First-principles data

[HSE06] LaAuSe2 (Pc): computed smallest direct gap = 2.768 eV
[rev-vdW-DF2] GeAs2Te4 (R-3m), -2% uniaxial strain along [11-20] (remark: doubtful: the gap is so narrow that the bands may be crossed or inverted): computed smallest direct gap = 0.213 eV
[GW (G0W0@r²SCAN)] Ca2 Hg1 O3 (P-3m1, trigonal): computed smallest direct gap = 2.894 eV
[HSE06] H1 Na1 (Fm-3m, cubic): computed smallest direct gap = 5.816 eV
[HSE06] Sc4Si3GeO14 (R-3m): computed smallest direct gap = 5.655 eV, median energy of the optical transitions = 11.94 eV
[HSEsol] C3H5N9 (P-1, triclinic), (001) plane strained biaxially by +3%, remaining dimensions unchanged: computed smallest direct gap = 4.869 eV, hole mass (harmonic mean over directions) = 5.577 m_e
[r²SCAN] As3 Cd1 Cs1 Mg3 (Pmm2, orthorhombic): computed smallest direct gap = 1.601 eV
[HSE06] Cd2 Se1 Te1 (P-4m2, tetragonal), uniaxially strained by +1% along [100]: computed smallest direct gap = 1.027 eV
[PBEsol] zircon ScVO4, uniaxially strained by -1.2% along [001]: computed smallest direct gap = 2.619 eV [observed: unstrained ScVO4 (I41/amd): optical gap = 3.49 eV (77 K, lowest band of the luminescence excitation spectrum)]
[DD-RSH-CAM] C18H4Cl4Sb4S4 (P-1, triclinic) (remark: doubtful: the cells may differ in a second way, such as a distortion that only some of them made, so their differences needn't come from the stated change): computed smallest direct gap = 2.300 eV
[HSE06] Zn2Sn2GeO8 (C2/m): computed smallest direct gap = 3.449 eV
[HSE06] Hg2 Se5 Zn3 (R3m, rhombohedral): computed smallest direct gap = 0.705 eV
[LC-ωPBE] Ge1 K1 Rh1 S4 (Imma, orthorhombic), cell parameters taken from AgRhGeS4: computed smallest direct gap = 6.998 eV, median energy of the optical transitions = 11.47 eV
[HSE06] Ge3 S3 Se1 Zn1 (R3m, rhombohedral): computed smallest direct gap = 0.576 eV
[HSE06] RbYbSe2 (R-3m), -0.5% biaxial strain in the (0001) plane (remark: 4f levels left out): computed smallest direct gap = 3.568 eV, energy relative to the unstrained cell = 0.396 meV/atom, mean in-plane stress, positive in tension = -0.443 GPa
[HSE06] Au2 Cd1 Ge1 S4 (Pmn2_1, orthorhombic), cell parameters taken from Ag2CdGeS4: computed smallest direct gap = 2.282 eV, median energy of the optical transitions = 5.944 eV
[mBJ] Hg3BiI3 (Pm) (remark: doubtful: the gap is so narrow that the bands may be crossed or inverted): computed smallest direct gap = 0.023 eV
[LDA] C4H6N6S3 (C2/c, monoclinic): computed smallest direct gap = 1.854 eV
[HSE06+D3(BJ)] C26H10F4S4 (P21/c), at 1 GPa: computed smallest direct gap = 2.789 eV, hole mass (harmonic mean over directions) = 4.580 m_e
[HSE06] wurtzite MgSe, uniaxially strained by -2.25% along [11-20]: computed smallest direct gap = 3.648 eV, hole mass (harmonic mean over directions) = 0.684 m_e, energy relative to the unstrained cell = 2.045 meV/atom, uniaxial stress, positive in tension = -1.141 GPa [observed: unstrained MgSe (zinc blende, F-43m): band gap = 4.05 eV (300 K)]
[r²SCANh] Pt1 S4 Sn1 (P-4m2, tetragonal), uniaxial strain ∥ [001]: +3%, transverse dimensions constant: computed smallest direct gap = 2.387 eV
[HSE06] As1 Au2 Rb1 (Cmcm, orthorhombic), cell parameters taken from CsAu2As: computed smallest direct gap = 1.767 eV
[PBE0] Se4 Sn1 Zn2 (I-4, tetragonal): computed smallest direct gap = 2.364 eV
[HSE06] As4 B1 Ga4 P1 (Imm2, orthorhombic), under biaxial strain of +2% in the (100) plane: computed smallest direct gap = 1.025 eV, energy relative to the unstrained cell = 9.560 meV/atom, mean in-plane stress, positive in tension = 3.688 GPa